- cubic CuNiZrSc [F-43m]: r2SCAN meta-GGA volume 17 Å³ per atom
- tetragonal PtRu₂Ti₃ [P4/mmm]: r2SCAN meta-GGA volume 15 Å³ per atom
- KSrTaSe4 [P21/m]: r2SCAN+rVV10 volume 31 Å³ per atom
- monoclinic NpRb₂CsBr₈ [P2/m]: r2SCAN+rVV10 volume 42 Å³ per atom
- Ba4Pd3Au [Pmm2]: r2SCAN meta-GGA volume 31 Å³ per atom
- orthorhombic Pd₈V₂Si [Immm]: r2SCAN meta-GGA volume 15 Å³ per atom
- trigonal FeV₂ [P-3m1]: r2SCAN meta-GGA volume 13 Å³ per atom
- orthorhombic ThPN₃ [Cmcm]: r2SCAN meta-GGA volume 14 Å³ per atom
- tetragonal AlLa₂Si₂ [P4/mbm]: r2SCAN meta-GGA volume 24 Å³ per atom
- hexagonal Zr₃Hf₃GeSb₂ [P-62m]: r2SCAN meta-GGA volume 22 Å³ per atom
- tetragonal RhNbTa₂ [P4/mmm]: r2SCAN meta-GGA volume 17 Å³ per atom
- In3SBr7 [P3m1]: r2SCAN+rVV10 volume 29 Å³ per atom
- monoclinic C₆H₁₆Cl₂CuN₈O₂S₂ [P2₁/c]: r2SCAN+rVV10 volume 10 Å³ per atom [experiment: volume 10.73 Å³/atom (298 K, diffraction)]
- orthorhombic ScAgBaSe₃ [Cmcm]: r2SCAN+rVV10 volume 25 Å³ per atom
- triclinic AuZnO₂ [P-1]: r2SCAN meta-GGA volume 12 Å³ per atom
- tetragonal Fe₂TiHf [P4/mmm]: r2SCAN meta-GGA volume 14 Å³ per atom
- trigonal ScCuSe₂ [P3m1]: r2SCAN meta-GGA volume 21 Å³ per atom
- Bi4MgO8 [P1]: r2SCAN meta-GGA volume 16 Å³ per atom
- orthorhombic HfO₂ [Pmn2₁]: r2SCAN meta-GGA volume 11 Å³ per atom [experiment: HfO2 (P21/c): volume 11.53 Å³/atom (diffraction)]
- trigonal ZnMg₂F₆ [P-3m1]: r2SCAN meta-GGA volume 11 Å³ per atom
- monoclinic VAlO₄ [P2/c]: r2SCAN meta-GGA volume 9 Å³ per atom
- tetragonal GaNi₉Hf₂ [P4/mmm]: r2SCAN meta-GGA volume 12 Å³ per atom
- monoclinic Y₂Tl₃SbS₆ [C2/m]: r2SCAN+rVV10 volume 26 Å³ per atom
- monoclinic GaInTl₂Br₄ [P2/m]: r2SCAN+rVV10 volume 34 Å³ per atom